{"compound": "yttrium tungstate", "space_group": "I4_1/a", "method": "DFT-r2SCAN", "volume [A^3/atom]": 13.4}
{"compound": "Al3Ga9Sc7Sm9La3SbO48", "space_group": "R3", "method": "DFT-r2SCAN", "volume [A^3/atom]": 12.8}
{"compound": "BiSnZnNa", "space_group": "P2_12_12_1", "method": "DFT-r2SCAN", "volume [A^3/atom]": 28.1}
{"compound": "ZnCu2SiTe4", "space_group": "I-42m", "method": "HSE06+D3", "volume [A^3/atom]": 25.5}
{"compound": "TiScH3", "space_group": "P4/nmm", "method": "DFT (LDA)", "volume [A^3/atom]": 8.9}
{"compound": "Hf3H8", "space_group": "R-3m", "method": "DFT-r2SCAN", "volume [A^3/atom]": 7.6}
{"compound": "AlP3N6", "space_group": "Ia-3", "method": "DFT-r2SCAN", "volume [A^3/atom]": 8.2}
{"compound": "VCaKO4", "space_group": "P2_1/c", "method": "DFT-HSE06", "volume [A^3/atom]": 18.3}
{"compound": "Bi2Th", "space_group": "P4/nmm", "method": "r²SCAN+rVV10", "volume [A^3/atom]": 31.8, "measured": "volume 31.27 Å³/atom (diffraction)"}
{"compound": "ordered K0.25Na0.75TaSi2O7", "space_group": "P1", "method": "DFT-r2SCAN", "volume [A^3/atom]": 12.8}
{"compound": "SnPt2CsGe", "space_group": "I4mm", "method": "DFT-PBEsol", "volume [A^3/atom]": 25.8}
{"compound": "TaHfN2", "space_group": "Pbcm", "method": "DFT-r2SCAN", "volume [A^3/atom]": 11.1}